DFT results

According to r²SCAN+U, lanthanum manganese osmium oxide (LaMnOsO6) (P312, #149) has a net spin moment of 0.00 μ_B/atom. According to the Bethe-Salpeter equation (on r²SCAN's bands), MgAl2H8 (C2/m) (gap: HSE06) has a lowest singlet exciton binding energy from the Bethe–Salpeter equation of 0.615 eV, an energy offset ΔE of the lowest optically bright exciton from the lowest singlet state of 551 meV, a total oscillator strength density of the lowest-lying bright exciton of 0.32 per nm³, a f_osc (first bright exciton, optimal polarization) of 0.9 per nm³ and a ΔEST of 208.6 meV. According to r²SCAN+rVV10, Cu3Te4Cl3 (C222_1, #20) has a calculated energy gap of 0.78 eV. According to r2SCAN, strontium samarium oxide (Sr3Sm4O9) (C2/m, #12) has a heat of formation of -3.30 eV atom⁻¹. According to r²SCANh, lanthanum palladium oxide (La2Pd2O5) (P4_2/m, #84) has an average volume per atom of 14.0 Å³/atom. Experimentally, it has a volume of 14.05 Å³/atom (diffraction). According to r²SCAN+rVV10, SnTeS4 (P-3m1, #164) has a heat of formation of -0.21 eV atom⁻¹. At the r2SCAN level, intermetallic LiIr2Al (Fm-3m, #225) shows a bulk modulus of 205 GPa. According to r²SCAN+U fit to orders, mean field, lithium nickel iron chloride (LiNiFeCl6) (Pnn2, #34) (transition: Néel) has a T_N^MF (total-energy mapping) of 211 K. At the r²SCAN+rVV10 level, Li2TeBr6 (P-31m, #162) shows a heat of formation of -1.00 eV atom⁻¹. According to r2SCAN, thorium tantalum nitride (ThTa2N4) (Cmcm, #63) has a net spin moment of 0.00 μ_B/atom. According to r²SCAN+rVV10, TlSnF3 (P1) has a calculated energy gap of 3.28 eV. According to r2SCAN, cesium thallium chromium telluride (CsTl2CrTe3) (Pm, #6) has a calculated energy gap of 0.29 eV. According to r2SCAN, strontium scandium ruthenium oxide (Sr2ScRuO6) (I4/m, #87) has a maximum magnetic moment on an individual atom of 1.54 Bohr magnetons, a net magnetization of 0.00 T and a magnetic energy difference ΔE = E_other − EFM (lowest-energy other order) of -63.7 meV per magnetic atom. Measurements on Sr2ScRuO6 (P21/c) find an ordered moment of 1.97 μB (for Ru, 3 K, neutron powder diffraction). At the r2SCAN level, Ba2PdTeO6 (Fm-3m, #225) shows a net spin moment of 0.00 μ_B/atom. According to r²SCAN+rVV10, intermetallic Fr4CsAgBi2 (R-3m, #166) has a heat of formation of -0.44 eV atom⁻¹. According to r2SCAN, potassium platinum arsenide (KPt4As2) (Amm2, #38) has a mass density of 10.26 g/cc, an E_hull (compound itself excluded from the hull) of 54 meV per atom, an atomization energy per atom of 4.58 eV atom⁻¹ and a DOS at the Fermi level of 0.33 per eV per atom.